Relaxed structures from a DFT study of Ta on Bi's site in Bi2Se3 (R-3m)

They can include metastable forms and reference structures, such as a clean host or a free molecule. Learned potentials proposed many of the starting structures, and made any amorphous part.

A periodic cell (Bi19Se30Ta, charge +2), relaxed in r2SCAN+rVV10 with forces of up to 0.13 eV/Å left:
50
Lattice="-10.3616 3.5894 0 -4.1447 -4.7858 -9.76 -6.217 -5.9823 9.76" pbc="T T T"
Se -4.175 -4.792 -9.729
Bi -12.407 -2.377 -7.781
Bi -8.285 -2.432 -7.811
Se -14.507 -3.563 -6.268
Se -10.352 -3.629 -6.259
Se -6.216 -3.624 -6.267
Se -12.398 0.034 -6.246
Se -16.602 -4.794 -3.501
Se -12.454 -4.788 -3.47
Se -8.278 -4.801 -3.475
Se -14.497 -1.216 -3.497
Se -10.337 -1.234 -3.451
Se -6.213 -1.189 -3.474
Bi -6.227 -5.997 -1.951
Bi -4.144 -2.387 -1.956
Bi -18.654 -5.955 -1.932
Bi -14.52 -5.996 -1.943
Bi -10.361 -5.995 -1.909
Bi -12.456 -2.407 -1.944
Bi -8.312 -2.4 -1.933
Bi -10.351 1.231 -1.938
Se -8.297 -7.195 0.008
Se -16.583 -7.146 0.033
Se -12.442 -7.149 0.028
Se -10.328 -3.595 0.036
Se -4.164 -0.003 -0.007
Se -12.654 -0.115 0.147
Se -8.295 -0.02 0.062
Se -6.003 -3.715 0.152
Se -14.506 -3.348 0.164
Ta -14.513 -1.192 1.805
Bi -16.557 -4.811 1.922
Bi -12.467 -4.811 1.927
Bi -8.321 -4.755 1.904
Bi -10.372 -1.163 1.926
Bi -6.243 -1.208 1.909
Bi -2.027 -1.198 1.899
Bi -10.35 -8.37 1.971
Se -5.954 -5.83 3.264
Se -4.138 -2.699 3.259
Se -12.701 -2.243 3.276
Se -14.498 -5.994 3.495
Se -10.364 -5.938 3.494
Se -8.33 -2.372 3.472
Se -8.269 -7.178 6.272
Se -14.563 -3.62 6.278
Se -6.231 -3.593 6.279
Se -10.401 -3.544 6.277
Bi -12.44 -4.791 7.842
Bi -8.294 -4.773 7.84

A periodic cell (Bi37Se57Ta, charge +2), relaxed in r2SCAN+rVV10:
95
Lattice="-4.1447 9.5717 -9.76 -14.5063 3.5894 0 -4.1447 11.9646 9.76" pbc="T T T"
Bi -6.221 8.378 -7.806
Bi -8.299 11.942 -7.796
Bi -16.582 11.965 -7.808
Bi -12.452 11.958 -7.805
Se -4.146 7.184 -6.254
Se -14.517 10.76 -6.256
Se -8.292 14.346 -6.266
Se -16.575 14.36 -6.253
Se -12.409 14.372 -6.266
Se -10.375 10.759 -6.247
Se -6.218 10.759 -6.249
Se -10.365 5.989 -3.482
Se -6.217 6.002 -3.474
Se -16.579 9.582 -3.478
Se -12.428 9.57 -3.472
Se -8.28 9.57 -3.472
Se -4.139 9.571 -3.5
Se -14.495 13.152 -3.473
Se -6.214 13.154 -3.477
Se -16.581 16.748 -3.486
Se -12.453 16.734 -3.457
Se -8.319 16.755 -3.484
Se -10.32 13.137 -3.448
Bi -6.223 8.376 -1.951
Bi -16.576 11.961 -1.954
Bi -18.65 15.565 -1.957
Bi -12.437 4.79 -1.928
Bi -8.31 4.796 -1.913
Bi -4.149 4.78 -1.941
Bi -14.494 8.371 -1.922
Bi -10.365 8.359 -1.909
Bi -12.443 11.94 -1.9
Bi -8.3 11.972 -1.938
Bi -14.494 15.571 -1.944
Bi -10.345 15.58 -1.904
Bi -6.213 15.576 -1.923
Bi -16.602 19.171 -1.928
Bi -12.433 19.187 -1.913
Bi -8.282 19.157 -1.926
Se -0.013 0.012 0.007
Se -10.362 3.601 0.014
Se -6.215 3.631 0.043
Se -2.081 3.625 0.039
Se -12.436 7.184 0.017
Se -8.284 7.194 0.021
Se -14.503 10.766 0.006
Se -10.339 10.762 0.048
Se -12.472 14.347 0.037
Se -8.282 14.339 0.039
Se -14.546 17.933 0.018
Se -10.373 17.942 0.004
Se -18.664 17.952 -0.011
Se -20.739 21.541 -0.001
Se -16.587 21.546 0
Se -12.45 21.532 0.012
Se -4.144 7.435 0.17
Se -6.003 10.65 0.171
Se -16.794 14.239 0.161
Ta -4.165 9.573 1.802
Bi -10.366 5.989 1.944
Bi -6.21 5.953 1.91
Bi -16.609 9.544 1.916
Bi -8.317 9.602 1.92
Bi -14.505 13.202 1.909
Bi -6.257 13.161 1.911
Bi -16.551 16.757 1.895
Bi -18.663 20.331 1.934
Bi -14.511 5.974 1.957
Bi -12.461 9.579 1.953
Bi -10.39 13.179 1.973
Bi -12.426 16.772 1.96
Bi -8.298 16.763 1.951
Bi -14.516 20.343 1.955
Se -18.654 15.259 3.246
Se -5.961 8.533 3.26
Se -16.852 12.124 3.251
Se -14.545 8.391 3.497
Se -10.346 8.4 3.497
Se -12.485 11.987 3.501
Se -8.303 11.986 3.499
Se -6.221 15.529 3.483
Se -14.516 15.569 3.486
Se -10.37 15.576 3.518
Se -16.598 19.113 3.484
Se -12.442 19.156 3.511
Se -14.532 10.786 6.266
Se -10.367 10.801 6.282
Se -6.237 10.787 6.278
Se -16.597 14.365 6.264
Se -12.44 14.377 6.284
Se -8.297 14.418 6.305
Se -18.661 17.936 6.276
Bi -14.52 13.181 7.828
Bi -10.39 13.167 7.848
Bi -6.201 13.164 7.846

A periodic cell (Bi19Se30Ta, charge +2), relaxed in HSE06:
50
Lattice="-10.3616 3.5894 0 -4.1447 -4.7858 -9.76 -6.217 -5.9823 9.76" pbc="T T T"
Bi -12.403 -2.38 -7.804
Bi -8.281 -2.433 -7.829
Se -14.502 -3.561 -6.312
Se -10.354 -3.627 -6.311
Se -6.212 -3.625 -6.314
Se -12.398 0.027 -6.296
Se -16.605 -4.789 -3.452
Se -14.496 -1.217 -3.456
Se -12.46 -4.782 -3.426
Se -8.277 -4.795 -3.426
Se -10.338 -1.237 -3.409
Se -6.211 -1.187 -3.428
Bi -14.523 -5.998 -1.93
Bi -10.363 -5.992 -1.892
Bi -6.233 -5.993 -1.935
Bi -18.658 -5.949 -1.913
Bi -12.46 -2.406 -1.926
Bi -8.319 -2.396 -1.919
Bi -4.148 -2.385 -1.936
Bi -10.349 1.236 -1.923
Se -8.297 -7.194 0.004
Se -16.584 -7.141 0.033
Se -12.44 -7.144 0.027
Se -10.321 -3.599 0.039
Se -4.166 -0.004 -0.007
Se -0.04 -0.009 0.028
Se -8.293 -0.027 0.064
Se -5.992 -3.719 0.157
Se -14.505 -3.338 0.17
Se -12.662 -0.12 0.155
Ta -14.51 -1.192 1.777
Bi -16.552 -4.813 1.906
Bi -12.469 -4.81 1.91
Bi -8.316 -4.749 1.887
Bi -10.374 -1.162 1.907
Bi -6.241 -1.214 1.888
Bi -2.025 -1.205 1.885
Bi -10.347 -8.371 1.951
Se -5.945 -5.828 3.215
Se -4.14 -2.703 3.213
Se -12.7 -2.241 3.227
Se -10.362 -5.941 3.441
Se -8.327 -2.369 3.423
Se -14.495 -5.994 3.451
Se -8.276 -7.182 6.326
Se -14.565 -3.627 6.329
Se -6.24 -3.593 6.333
Se -10.401 -3.544 6.329
Bi -12.438 -4.794 7.867
Bi -8.294 -4.776 7.864

A periodic cell (Bi19Se30Ta, charge +1, net moment 1 μB), relaxed in HSE06:
50
Lattice="-10.3616 3.5894 0 -4.1447 -4.7858 -9.76 -6.217 -5.9823 9.76" pbc="T T T"
Bi -12.413 -2.383 -7.819
Bi -8.29 -2.412 -7.829
Se -14.504 -3.571 -6.308
Se -10.357 -3.608 -6.308
Se -6.224 -3.603 -6.301
Se -12.407 0.032 -6.295
Se -16.595 -4.792 -3.443
Se -12.464 -4.796 -3.421
Se -8.295 -4.803 -3.429
Se -14.504 -1.213 -3.442
Se -10.308 -1.227 -3.415
Se -6.205 -1.198 -3.423
Bi -18.671 -5.965 -1.898
Bi -14.529 -6.008 -1.931
Bi -10.374 -5.992 -1.893
Bi -6.24 -5.999 -1.927
Bi -12.464 -2.406 -1.916
Bi -8.308 -2.392 -1.923
Bi -4.148 -2.381 -1.93
Bi -10.338 1.229 -1.924
Se -16.588 -7.177 0.013
Se -12.438 -7.16 0.017
Se -8.297 -7.197 -0.004
Se -10.328 -3.599 0.03
Se -8.309 -0.025 0.042
Se -4.168 0.001 -0.006
Se -6.002 -3.702 0.141
Se -14.492 -3.363 0.122
Se -12.635 -0.109 0.138
Ta -14.503 -1.194 1.744
Bi -10.358 -8.372 1.946
Bi -16.555 -4.779 1.936
Bi -12.467 -4.79 1.906
Bi -8.291 -4.756 1.902
Bi -10.394 -1.174 1.9
Bi -6.228 -1.222 1.909
Bi -2.062 -1.218 1.931
Se -5.96 -5.848 3.229
Se -4.14 -2.645 3.219
Se -12.688 -2.257 3.234
Se -10.352 -5.942 3.435
Se -8.325 -2.38 3.43
Se -14.496 -5.973 3.46
Se -8.275 -7.184 6.323
Se -14.558 -3.623 6.324
Se -10.397 -3.561 6.332
Se -6.238 -3.598 6.328
Bi -12.436 -4.781 7.885
Bi -8.279 -4.786 7.87
Se -6.229 -5.977 9.758

A periodic cell (Bi19Se30Ta, charge +2), relaxed in DD-RSH-CAM:
50
Lattice="-10.3616 3.5894 0 -4.1447 -4.7858 -9.76 -6.217 -5.9823 9.76" pbc="T T T"
Bi -12.404 -2.381 -7.798
Bi -8.281 -2.431 -7.823
Se -14.503 -3.56 -6.296
Se -10.353 -3.627 -6.295
Se -6.213 -3.625 -6.298
Se -12.399 0.028 -6.28
Se -16.605 -4.788 -3.468
Se -14.496 -1.218 -3.47
Se -12.46 -4.782 -3.442
Se -8.275 -4.795 -3.439
Se -10.34 -1.239 -3.423
Se -6.21 -1.187 -3.444
Bi -18.658 -5.951 -1.92
Bi -14.523 -5.997 -1.936
Bi -10.363 -5.992 -1.898
Bi -6.232 -5.994 -1.939
Bi -12.459 -2.406 -1.931
Bi -8.316 -2.396 -1.922
Bi -4.149 -2.385 -1.941
Bi -10.35 1.235 -1.929
Se -8.298 -7.196 0.004
Se -16.583 -7.141 0.032
Se -12.44 -7.144 0.026
Se -10.322 -3.598 0.039
Se -4.166 -0.003 -0.008
Se -0.037 -0.009 0.027
Se -8.295 -0.026 0.063
Se -5.994 -3.718 0.16
Se -14.505 -3.34 0.173
Se -12.661 -0.118 0.156
Ta -14.51 -1.193 1.78
Bi -16.553 -4.811 1.913
Bi -12.467 -4.809 1.917
Bi -8.314 -4.752 1.894
Bi -10.373 -1.163 1.914
Bi -6.24 -1.214 1.895
Bi -2.027 -1.206 1.89
Bi -10.348 -8.372 1.958
Se -5.944 -5.828 3.227
Se -4.139 -2.704 3.223
Se -12.7 -2.24 3.237
Se -8.326 -2.369 3.439
Se -14.494 -5.992 3.468
Se -10.361 -5.94 3.459
Se -8.278 -7.184 6.31
Se -14.564 -3.628 6.311
Se -6.24 -3.594 6.317
Se -10.4 -3.545 6.312
Bi -12.438 -4.793 7.86
Bi -8.296 -4.776 7.857

A periodic cell (Bi19Se30Ta, charge +1, net moment 1 μB), relaxed in DD-RSH-CAM:
50
Lattice="-10.3616 3.5894 0 -4.1447 -4.7858 -9.76 -6.217 -5.9823 9.76" pbc="T T T"
Se -4.157 -4.782 -9.756
Bi -12.412 -2.382 -7.809
Bi -8.289 -2.412 -7.822
Se -14.502 -3.567 -6.291
Se -10.356 -3.611 -6.291
Se -6.224 -3.602 -6.282
Se -12.407 0.033 -6.271
Se -16.596 -4.794 -3.463
Se -14.504 -1.217 -3.462
Se -12.461 -4.796 -3.439
Se -8.294 -4.807 -3.448
Se -10.305 -1.227 -3.432
Se -6.204 -1.197 -3.439
Bi -18.674 -5.967 -1.908
Bi -14.527 -6.007 -1.941
Bi -10.372 -5.994 -1.901
Bi -6.239 -6.001 -1.935
Bi -12.461 -2.405 -1.924
Bi -8.305 -2.394 -1.928
Bi -4.147 -2.382 -1.94
Bi -10.337 1.228 -1.935
Se -16.585 -7.172 0.016
Se -12.438 -7.157 0.019
Se -8.298 -7.198 -0.003
Se -10.326 -3.599 0.03
Se -8.306 -0.028 0.046
Se -4.172 -0.002 -0.007
Se -6.005 -3.703 0.142
Se -14.495 -3.365 0.13
Se -12.634 -0.105 0.14
Ta -14.506 -1.192 1.75
Bi -16.558 -4.78 1.945
Bi -12.469 -4.791 1.911
Bi -8.291 -4.758 1.91
Bi -10.394 -1.172 1.906
Bi -6.229 -1.222 1.915
Bi -2.062 -1.216 1.937
Bi -10.356 -8.372 1.957
Se -5.957 -5.84 3.247
Se -4.141 -2.653 3.239
Se -12.69 -2.253 3.25
Se -8.328 -2.378 3.446
Se -14.496 -5.976 3.478
Se -10.353 -5.942 3.455
Se -8.274 -7.181 6.303
Se -14.558 -3.621 6.302
Se -10.397 -3.561 6.31
Se -6.242 -3.602 6.309
Bi -12.436 -4.777 7.873
Bi -8.282 -4.784 7.862
